DFT results

With r²SCAN+rVV10, we obtain for C16H6CuN8 (P-1) a volume of 12.1 Å³/atom.

With DFT-r2SCAN, we obtain for Ca₃Zn₈In (R3m) a volume of 19.0 Å³/atom.

Calculations on half-Heusler URhSb with DFT-r2SCAN yield a volume of 23.6 Å³/atom.

With r²SCAN+U, we obtain for Mg₃₀NiCoO₃₂ (P4/mmm) a volume of 9.3 Å³/atom.

Calculations on Nb₁₃Pd₃ (Amm2) with DFT-r2SCAN yield a volume of 17.4 Å³/atom.

With DFT-r2SCAN, we obtain for La₄AgAu (P4/mcc) a volume of 31.7 Å³/atom.

With DFT-r2SCAN, we obtain for CuPd5Se8 (F-43m) a volume of 20.7 Å³/atom.

Experiment gives Sc3Ga2 (I4/mcm) a volume of 20.35 Å³/atom (diffraction). Calculations on Sc3Ga2 (P4/mbm) with DFT-r2SCAN yield a volume of 20.6 Å³/atom.

With DFT-r2SCAN, we obtain for Au₅InTe (P4/mmm) a volume of 20.7 Å³/atom.

Calculations on Sc₆In₂CO (Fm3̄m) with DFT-r2SCAN yield a volume of 18.1 Å³/atom.

With r²SCAN+U+rVV10, we obtain for RbLiFe₂Cl₈ (C2/m) a volume of 27.2 Å³/atom.

With DFT-r2SCAN, we obtain for KSiF₅ (Imm2) a volume of 16.7 Å³/atom.

Calculations on BaZn₆Si₂ (P4/mmm) with DFT-r2SCAN yield a volume of 18.0 Å³/atom.

Calculations on Ca₂Rh₂Cd (Immm) with DFT-r2SCAN yield a volume of 21.5 Å³/atom.

With DFT-r2SCAN, we obtain for ScTi₂AlC (P4/mmm) a volume of 15.6 Å³/atom.

Calculations on ZrTi2AuO (P4/mmm) with DFT-r2SCAN yield a volume of 15.3 Å³/atom.